First-principles data

According to RS-DDH, Zn2InPN4 (I-4) has a computed band gap of 2.86 eV. At the DFT-PBEsol level, hexagonal ScAuAl (#190) (biaxially strained by +1.6% in the (101̄0) plane, cell otherwise fixed) shows a mean nearest-neighbour (NN) spacing of 2.728 Å. At the revM06 level, K2InSbI6 (R3) shows a computed minimum vertical band gap of 2.736 eV. At the HISS level, hexagonal CaNiSi₂ (#194) shows a bulk modulus B of 89 GPa. At the vdW-DF-C09 level, rhombohedral BiCrO₃ (#161) (remark: not the ground state; doubtful: it includes the strain energy of another functional's geometry) shows an enthalpy of formation of -1.74 eV per atom. According to DFT-PBEsol, tetragonal Yb₂NiPdSb₂ (#115) has a near-E_F spin polarization of -63.58 %, a largest local spin magnetic moment μ_spin of 0.256 μ_B, a VRH Poisson's ratio of 0.298, a polycrystalline P-wave velocity of 3.819 km s⁻¹, a speed of sound (shear waves, polycrystal) of 2.047 km s⁻¹ and a Debye temperature from elastic wave velocities of 243.7 K. At the DFT-PBEsol level, In3GaAs2Sb2 (Amm2) (+2% biaxial strain in the (010) plane) shows a strain-induced change in total energy of 6.765 meV atom⁻¹ and a mean biaxial stress (tension positive) of 1.789 GPa. According to HLE17, monoclinic Ca₂Sn₄Se₃S₃ (#10) has a computed minimum vertical band gap of 1.116 eV. At the PET-OMat-S (machine-learned potential) level, monoclinic AlPt₂Cu₅ (#12) (remark: without LO-TO splitting) shows a highest Γ-point phonon frequency of 309 cm-1. According to DFT-PBEsol, tetragonal Hf₂ZrTiO₈ (#111) (under biaxial strain of -1% in the (001) plane) has an electron effective mass of 1.98 m0. According to DFT-PBEsol, monoclinic Sr₁₂Si₃GeO₄ (#6) (under uniaxial strain of -3% in the [001] direction) has a strain-induced change in total energy of 5.937 meV atom⁻¹ and an axial stress under uniaxial loading (tensile positive) of -2.583 GPa. At the DFT-PBEsol level, rhombohedral Co₅PdPt₂ (#160) shows a magnetization M of 1.16 μB per atom. At the mBEEF level, BaBPO5 (P3221) shows a computed band gap of 6.72 eV. According to DFT-PBEsol, cubic Te (#221) (pressurized to 1.5 GPa) has a mean atomic volume of 30.5 Å³/atom. In experiments on Te (P3221) at ambient pressure, the volume is 33.77 Å³/atom (diffraction). At the DFT (r2SCAN) level, rhombohedral W₂Co₃Cu (#166) shows an enthalpy of formation of 0.13 eV per atom. According to SevenNet-0 (machine-learned potential), TaCo2Al3 (P4/mmm) (remark: without LO-TO splitting) has a highest Γ-point phonon frequency of 371 cm-1.